1. Hf1 N5 Zr4 (R-3m), +3% strain applied along the [0001] axis: PET-MAD-S 1.6 (machine-learned potential) mean atomic volume 12.2 Å³/atom
2. ZrTiSi2 (P21/m), +1% biaxial strain in the (100) plane: DFT (PBE) mean atomic volume 16.7 Å³/atom
3. eta-AuSn4 (Ccce), -0.5% biaxial strain in the (001) plane: MACE-MPA-0 (machine-learned potential) mean atomic volume 26.1 Å³/atom [lab value: unstrained AuSn4 (Aea2): volume 24.84 Å³/atom (diffraction)]
4. Cd2 Mg2 S7 Zn3 (R3m): DFT (PBE) mean atomic volume 22.7 Å³/atom
5. Al5 Co1 Ni4 (P4/mmm), -0.5% strain applied along the [100] axis: PET-MAD-S 1.6 (machine-learned potential) mean atomic volume 11.6 Å³/atom
6. Cd1 Mg6 O8 Zn1 (P2/m), biaxially strained by +1.5% in the (010) plane: DFT (PBEsol) mean atomic volume 10.1 Å³/atom
7. Ag5PS4Cl2 (Amm2), -1.6% biaxial strain in the (010) plane: PET-OMat-S (machine-learned potential) mean atomic volume 21.8 Å³/atom [lab value: unstrained Ag5PS4Cl2 (Amm2): volume 21.53 Å³/atom (diffraction)]
8. K1 Na1 Nb2 O6 (R3): DFT (PBEsol) mean atomic volume 12.6 Å³/atom
9. Bi2 Ga1 Tl1 (P-4m2): vdW-DF-cx (remark: doubtful) mean atomic volume 29.0 Å³/atom
10. WMoTe4 (P-6m2), at 1 GPa: DFT-LDA mean atomic volume 23.3 Å³/atom
11. As1 Ga1 In1 Sb1 (R3m): DFT (PBE) mean atomic volume 30.1 Å³/atom
12. Cu1 O3 S1 (P21/m): MACE-MPA-0+D3(BJ) (machine-learned potential) mean atomic volume 12.2 Å³/atom
13. Ga1 K2 Na1 P2 (Ibam): PBE+D4 mean atomic volume 25.3 Å³/atom [lab value: volume 25.56 Å³/atom (diffraction)]
14. Ge1 Ni1 Pd1 Si1 (Pm), -1% strain applied along the [100] axis: DFT (PBEsol) mean atomic volume 13.8 Å³/atom
15. TaVN2 (P4/mmm), at 10 GPa: DFT (PBE) mean atomic volume 9.7 Å³/atom
16. Ga2 La1 Lu1 O6 (P4/mmm): MACE-MPA-0 (machine-learned potential) mean atomic volume 11.5 Å³/atom
17. Al1 In1 P1 Sb1 (R3m), biaxially strained by +4.5% in the (0001) plane: RPBE+D3 mean atomic volume 29.5 Å³/atom
18. BaSrTi2O6 (Pm), -3% uniaxial strain along [100]: DFT (PBE) mean atomic volume 12.8 Å³/atom
19. Br1 I1 N2 Ti2 (Pmm2): PBE+D3(BJ) mean atomic volume 19.2 Å³/atom
20. Mo5 N6 Zr1 (C2/m), biaxially strained by -0.8% in the (001) plane: PET-OMAD-S (machine-learned potential) mean atomic volume 10.0 Å³/atom
21. C3 Ge2 Si3 Sn2 (R3m), biaxially strained by +0.8% in the (0001) plane: MACE-MPA-0 (machine-learned potential) mean atomic volume 17.4 Å³/atom
22. hafnium titanate (P21/c), -2% strain applied along the [100] axis: PET-MAD-S 1.6 (machine-learned potential) mean atomic volume 11.4 Å³/atom
23. EuBi3 (P4/mmm): SevenNet-l3i5 (machine-learned potential) mean atomic volume 31.8 Å³/atom
24. In1 N2 Sc1 (P3m1), P = 6 GPa: RPBE mean atomic volume 15.0 Å³/atom
25. elemental selenium (P3121): PBE+D3(BJ) mean atomic volume 24.4 Å³/atom [lab value: volume 27.26 Å³/atom (diffraction)]
26. aluminum(III) oxide (C2/c): PET-OMAD-S (machine-learned potential) mean atomic volume 11.7 Å³/atom [lab value: Al2O3 (R-3c): volume 8.47 Å³/atom (diffraction)]
27. CsSnCl2Br (P4/mmm): SCAN mean atomic volume 36.1 Å³/atom
28. O6 Sn1 Sr2 Ti1 (P4/mmm), +0.5% strain applied along the [100] axis: DFT (PBEsol) mean atomic volume 12.7 Å³/atom
29. Mo1 N2 W1 (Pmm2): PET-OMAD-S (machine-learned potential) mean atomic volume 10.0 Å³/atom
30. O6 Sr2 Ti1 Zr1 (P4mm): rigid-ion Morse (force field) (remark: doubtful) mean atomic volume 13.3 Å³/atom
31. La1 O1 P1 Zn1 (P4/nmm), biaxially strained by +1% in the (100) plane: DFT (PBE) mean atomic volume 18.6 Å³/atom
32. As1 In3 P2 (I-4m2): DFT (PBEsol) mean atomic volume 26.3 Å³/atom